DFT results

1. tetragonal LaLuNb2S8 (I-4, no. 82): PBEsol directionally averaged hole effective mass (harmonic mean) 0.820 m_0, maximum zone-centre vibrational frequency of the computational cell 412.7 1/cm
2. orthorhombic MgGeF4 (Amm2, no. 38): PBEsol E_f -2.62 eV/atom
3. monoclinic HfS3 (P21/m, no. 11), under uniaxial strain of +3% in the [100] direction: r²SCAN+D3(BJ) (remark: without LO-TO splitting) highest optical phonon frequency at Γ 536 1/cm; vs measured: unstrained HfS3 (P21/m): highest zone-centre phonon = 524 cm⁻¹ (298 K, Ag mode, Raman)
4. triclinic Tl2In2BrCl5 (P1, no. 1): PBEsol density 4.685 g/cm3, nearest-neighbor distance averaged over all atoms 2.717 angstrom, a 7.404 angstrom, unit-cell edge length b 7.627 angstrom, c lattice constant 7.679 angstrom, avg. NN distance (Cl) 2.542 angstrom
5. rhombohedral BaSbH (R3m, no. 160): r2SCAN density 4.674 g/cm3, nearest-neighbor distance averaged over all atoms 2.185 angstrom, a 5.283 angstrom, c lattice constant 11.47 angstrom, d_avg (Sb site to first-shell neighbours) 1.751 angstrom
6. monoclinic BaSrCdB2O6 (Cm, no. 8): SCAN+rVV10 atomic volume 12.9 Å3/atom
7. rhombohedral Be3CdZn3S7 (R3m, no. 160): LDA (remark: doubtful: it includes the strain energy of another functional's geometry) E_f -0.91 eV/atom
8. orthorhombic MgGaNO (Pca21, no. 29): LDA computed direct gap Eg,dir 2.132 eV
9. trigonal In3Ga5Se5S3 (P3m1, no. 156): rVV10 directionally averaged hole effective mass (harmonic mean) 0.140 m_0, arithmetic mean of the Voigt and Reuss shear moduli 16.81 GPa, VRH-averaged elastic modulus E 42.70 GPa, C11 78.62 GPa, C12 24.39 GPa
10. hexagonal MnSe2 (P63/mmc, no. 194), with the lattice vectors of VSe2: PBEsol computed VBM–CBM gap 0.00 eV
11. LiF (Fm-3m), -1.6% biaxial strain in the (110) plane: DD-r²SCANH computed direct gap Eg,dir 15.70 eV; vs measured: unstrained LiF (Fm-3m): band gap = 14.2 eV
12. chalcopyrite CuAlS2 (I-42d), +2% uniaxial strain along [001]: HSE06 computed direct gap Eg,dir 3.156 eV; vs measured: CuAlS2 (I-42d): band gap = 3.55 eV (as the free exciton's energy, at 10 or 77 K, by photoluminescence, on a single crystal)
13. rhombohedral Pb3MgSe2Te2 (R3m, no. 160), +1% (10-10) biaxial strain: SevenNet-0 (machine-learned potential) lowest optical phonon frequency at Γ (imaginary shown as negative) 31.09 1/cm
14. tetragonal Hf2Pd3Ag (P4mm, no. 99), under uniaxial strain of +1% in the [001] direction: PBEsol (remark: without LO-TO splitting) highest optical phonon frequency at Γ 184 1/cm
15. HgZn8 (I4/mmm): MACE-MPA-0 (machine-learned potential) C11 54.54 GPa, C12 80.73 GPa, C13 45.95 GPa, C33 86.75 GPa, C44 -9.31 GPa
16. orthorhombic Lu3ScS3O4 (Amm2, no. 38): PBEsol compression modulus 111 GPa
17. rhombohedral TiN (R3m, no. 160): HSE06 atomic volume 9.4 Å3/atom; vs measured: TiN (Fm-3m): volume = 9.51 Å³/atom (diffraction)
18. tetragonal YInAl2N4 (I-4, no. 82), +1.5% (001) biaxial strain: LDA elastic strain energy 1.673 meV per atom, mean in-plane normal stress in the tension-positive convention 1.330 GPa
19. triclinic Al2Sn4O11 (P-1, no. 2): rVV10 lowest optical phonon frequency at Γ (imaginary shown as negative) 69.42 1/cm
20. TiSb2 (I4/mmm): MS1 computed VBM–CBM gap 0.00 eV
21. cubic LiScAuGa (F-43m, no. 216): LDA directionally averaged hole effective mass (harmonic mean) 0.392 m_0
22. rhombohedral AcInSe2 (R-3m, no. 166): PBEsol (remark: doubtful) average ε∞ 8.551, directionally averaged long-wavelength refractive index 2.924
23. rhombohedral Cd3Hg2SeTe4 (R3m, no. 160): LDA atomic volume 31.5 Å3/atom
24. tetragonal YLu3Zn2In2 (I4mm, no. 107): rev-vdW-DF2 (remark: doubtful: it includes the strain energy of another functional's geometry) E_f -0.41 eV/atom